| formula | space group | system | functional | remark | V/N [Å3/atom] | measured |
|---|---|---|---|---|---|---|
| spinel MgGa2O4 | Fd-3m | at 10 GPa | DFT (PBEsol) | - | 9.9 | - |
| I6NbTi | Fm-3m | at 1 GPa | MACE-MPA-0 (machine-learned potential) | - | 42.0 | - |
| WS3 | P4/nmm | - | PET-OMAD-S (machine-learned potential) | doubtful: it relaxed to a cell whose proportions differ from the given one's by over 8% | 28.4 | - |
| CaH2O2 | P-3m1 | +1.5% biaxial strain in the (0001) plane | r2SCAN+D4 | - | 10.8 | unstrained CaH2O2 (P-3m1): volume = 10.96 Å³/atom (diffraction) |
| B20 cobalt monosilicide | P2_13 | - | AM05 | - | 10.5 | - |
| monoclinic zirconium oxide | P2_1/c | - | PET-OMAD-S (machine-learned potential) | - | 11.6 | volume = 11.74 Å³/atom (diffraction) |
| Al6As5P | Pm | -4.5% biaxial strain in the (001) plane | DFT (r2SCAN) | - | 21.0 | - |
| InAlAsP | Pmm2 | -1% biaxial strain in the (001) plane | DFT (PBEsol) | - | 23.8 | - |
| AlCu2InS4 | P-3m1 | - | DFT (PBEsol) | - | 20.3 | - |
| GePb | I-4m2 | - | DFT (PBE) | - | 26.4 | - |
| β-nickel monoaluminide | - | +1.6% biaxial strain in the (111) plane | DFT (PBEsol) | - | 12.0 | unstrained NiAl (Pm-3m): volume = 11.96 Å³/atom (diffraction) |
| P2Th | P4/nmm | - | MACE-MPA-0 (machine-learned potential) | - | 21.6 | - |